Simulation summary

DFT (r2SCAN) predicts that WP (Fm-3m) (at 2.5 GPa) (remark: doubtful) has a Fermi-surface average of vF of 5.048 10⁵ m/s.
DFT-LDA predicts that Se1 Te1 W1 (No. 187) (+1% (0001) biaxial strain) has a calculated lowest direct band-gap energy E_dir of 0.533 eV.
MS2 gives a 2D slab of Br1 Ge1 N1 (constrained to the SnNBr lattice) an IP of 7.12 eV.
DFT (PBE) predicts that Ge1 Pb1 Sn2 (No. 25) (shear strain of +1.2% between the [010] and [001] directions) has a near-Fermi-level density of states (DOS, window half-width ≈ 0.2 eV) of 0.132 states/eV per atom.
DFT (PBE) predicts that B3AlAs2Bi2 (Cm) has an E_form of 0.44 eV/atom.
In the lab, Pd1 S1 Se1 (alloy, Pbca) shows a band gap of 0.65 eV. HSEsol gives Pd1 S1 Se1 (No. 29) a calculated lowest direct band-gap energy E_dir of 1.365 eV.
rev-vdW-DF2 predicts that Sn4S2SeTe (Pm) has a calculated lowest direct band-gap energy E_dir of 0.722 eV.
PET-OMAD-S (machine-learned potential) gives C1 N2 Ta6 (No. 149) (+0.8% (10-10) biaxial strain) a strain energy per atom of 2.560 meV per atom and an average in-plane normal stress (+ tensile, − compressive) of 3.702 GPa.
PET-MAD-S 1.6 (machine-learned potential) gives N1 Si1 W1 Zr1 (No. 160) (at p = 5 GPa) (remark: doubtful: it relaxed to a cell whose proportions differ from the given one's by over 8%) an average volume per atom of 13.5 Å³ per atom.
DFT (PBE) predicts that Pd1 Sb2 (No. 205) has a near-Fermi-level density of states (DOS, window half-width ≈ 0.4 eV) of 0.377 states/eV per atom.
In the lab, In2O3 (R-3c) shows a highest zone-centre phonon of 590.3 cm⁻¹ (powder, room-temperature Raman scattering). PET-OMAD-S (machine-learned potential) gives corundum-type In2O3 (No. 167) (remark: without LO-TO splitting) a highest optical phonon frequency at Γ of 584 cm-1.
HSE06@PBE gives N4 Si2 Zr1 (No. 122) a calculated lowest direct band-gap energy E_dir of 4.602 eV.